Simulation summary

monoclinic Ge1 O8 Si2 Sn1 (C2, monoclinic) (uniaxial [100] strain of -1.6%) was studied in r2SCAN meta-GGA, where its d_max from Si to its first coordination shell equals 1.628 Å.
Within DFT (PBE), LiSrN (P42/mmc) is found to have a unit-cell edge length a of 3.931 Å, a unit-cell edge length c of 7.100 Å, a density of 3.286 g/cc and an average nearest-neighbour interatomic distance of 2.193 Å. In the lab, LiSrN (P42/mmc) shows a = 3.924, c = 7.085 Å.
La3Rh2 (R-3) was studied in SCAN (remark: doubtful: it includes the strain energy of another functional's geometry), where its ΔEf equals -0.7 eV/atom.
fluorite-type AuGa2 was studied in DFT (PBEsol), where its density of states N(E) averaged over approximately EF ± 0.2 eV equals 0.309 states/eV per atom and its average vF equals 11.25 10⁵ m/s.
tetragonal NaLaTi2O6 (sodium lanthanum titanate) (I-42m, tetragonal) (biaxially strained by +2.4% in the (001) plane, cell otherwise fixed) was studied in HSE06 hybrid DFT, where its calculated bandgap energy equals 3.4 eV.
cubic Ba1 O6 Pb1 Sr1 Zr1 (F-43m, cubic) was studied in SevenNet-l3i5 (machine-learned potential), where its average volume per atom equals 16 A^3/atom.
Within PET-OMAD-S (machine-learned potential), a two-dimensional (2D) nanosheet of Mo1 S2 Se2 W1 (biaxial in-plane strain ε = +0.8%) is found to have a wavenumber of the lowest-lying optical phonon at the Brillouin zone centre (negative if imaginary) of 62.36 cm^-1.
tetragonal YNbO4 (yttrium niobate) (I-4m2, tetragonal) was studied in revTPSS, where its calculated smallest valence-to-conduction band gap at the same k-point equals 2.323 eV. In the lab, YNbO4 (monoclinic fergusonite, C2/c) shows a band gap of 4.56 eV (powder, 300 K, diffuse reflectance).
Within DFT (PBE), cubic B1 Sc3 Sn1 (Pm-3m, cubic) is found to have a ΔEf of -0.6 eV/atom.
Within DFT (PBEsol), a sheet of LuTlAsCl is found to have a unit-cell edge length a of 3.973 Å, an average nearest-neighbour interatomic distance of 2.794 Å and a height difference Δz between the highest and lowest atoms of 4.887 Å.
Within DFT (PBEsol), orthorhombic Fe1 Mn1 Na1 O4 (Imma, orthorhombic) (uniaxial [001] strain of -0.75%) is found to have a calculated bandgap energy of 0.0 eV.
δ-niobium mononitride was studied in rSCAN, where its average volume per atom equals 11 A^3/atom. Measurements on it find a volume of 10.57 Å³/atom (diffraction).